ScZr2Si (space group I-4m2), on the lattice of ScZr2Al by DFT (r2SCAN) (remark: without LO-TO splitting) -> highest optical phonon frequency at Γ 241 1/cm
Ti2W3 (space group R-3m), +1% biaxial strain in the (0001) plane by MACE-MPA-0 (machine-learned potential) (remark: without LO-TO splitting) -> highest optical phonon frequency at Γ 267 1/cm
B2 cobalt aluminide, (111) in-plane biaxial strain of +3% by DFT (r2SCAN) (remark: without LO-TO splitting) -> highest optical phonon frequency at Γ 359 1/cm
CsAu$_{2}$F$_{3}$ (space group Immm) by PET-MAD-S 1.6 (machine-learned potential) (remark: without LO-TO splitting) -> highest optical phonon frequency at Γ 475 1/cm
B$_{2}$AsN (space group P$\bar{4}$m2) by GFN1-xTB (tight binding) (remark: without LO-TO splitting) -> highest optical phonon frequency at Γ 852 1/cm
CoNiGe$_{4}$ (space group R$\bar{3}$m), at p = 7.5 GPa by MACE-MPA-0 (machine-learned potential) (remark: without LO-TO splitting) -> highest optical phonon frequency at Γ 246 1/cm
InAl$_{3}$N$_{2}$As$_{2}$ (space group P3m1) by PET-OMAD-S (machine-learned potential) (remark: without LO-TO splitting) -> highest optical phonon frequency at Γ 671 1/cm
AuSiAs (space group R3m), +3% strain applied along the [11$\bar{2}$0] axis by DFT (PBEsol) (remark: without LO-TO splitting) -> highest optical phonon frequency at Γ 478 1/cm
MoCo (space group P4/mmm), (001) in-plane biaxial strain of -1% by DFT (PBEsol) (remark: without LO-TO splitting) -> highest optical phonon frequency at Γ 243 1/cm
Pt2Mo-type VNi$_{2}$ (space group Immm), under biaxial strain of +1.6% in the (010) plane, other dimensions fixed by DFT (PBEsol) (remark: without LO-TO splitting) -> highest optical phonon frequency at Γ 260 1/cm
Hg2SnTeSSe (space group P2_1, #4), external pressure of 1 GPa by DFT (PBEsol) (remark: without LO-TO splitting) -> highest optical phonon frequency at Γ 269 1/cm
Ca$_{3}$TaN$_{3}$ (space group Cmcm) by DFT (PBEsol) (remark: without LO-TO splitting) -> highest optical phonon frequency at Γ 795 1/cm
Y3Zn2 (space group Cmmm) by DFT (PBEsol) (remark: without LO-TO splitting) -> highest optical phonon frequency at Γ 191 1/cm
BaCaF$_{4}$ (space group Cmcm) by DFT (r2SCAN) (remark: without LO-TO splitting) -> highest optical phonon frequency at Γ 523 1/cm
Ge$_{6}$SiC (space group P3m1), (0001) in-plane biaxial strain of -0.75% by DFT (r2SCAN) (remark: without LO-TO splitting) -> highest optical phonon frequency at Γ 646 1/cm
InGa3P2As2 (space group P3m1), at 4 GPa by PET-OMAD-S (machine-learned potential) (remark: without LO-TO splitting) -> highest optical phonon frequency at Γ 380 1/cm
ScAgZnAl (space group F$\bar{4}$3m), (001) in-plane biaxial strain of +3% by DFT (r2SCAN) (remark: without LO-TO splitting) -> highest optical phonon frequency at Γ 257 1/cm
NbMoRu (space group P4/nmm) by DFT (PBEsol) (remark: without LO-TO splitting) -> highest optical phonon frequency at Γ 284 1/cm
Cu$_{2}$NiZrO$_{4}$ (space group P2/m) by DFT (r2SCAN) (remark: without LO-TO splitting) -> highest optical phonon frequency at Γ 709 1/cm
2H-gallium(III) phosphide, (11$\bar{2}$0) in-plane biaxial strain of +3% by DFT (PBEsol) (remark: without LO-TO splitting) -> highest optical phonon frequency at Γ 345 1/cm [experiment: unstrained GaP (zinc blende, F-43m): highest zone-centre phonon 367 cm⁻¹ (Raman spectroscopy)]
AgCu (space group Pm$\bar{3}$m) by PBEsol+SOC (remark: without LO-TO splitting) -> highest optical phonon frequency at Γ 200 1/cm
silver(I,III) oxide (AgO) (space group P4$_{2}$/mmc) by DFT (r2SCAN) (remark: without LO-TO splitting) -> highest optical phonon frequency at Γ 470 1/cm
HgSnCl6 (space group R-3) by DFT (r2SCAN) (remark: without LO-TO splitting) -> highest optical phonon frequency at Γ 307 1/cm
Ta$_{4}$CP (space group C2/m) by DFT (r2SCAN) (remark: without LO-TO splitting) -> highest optical phonon frequency at Γ 591 1/cm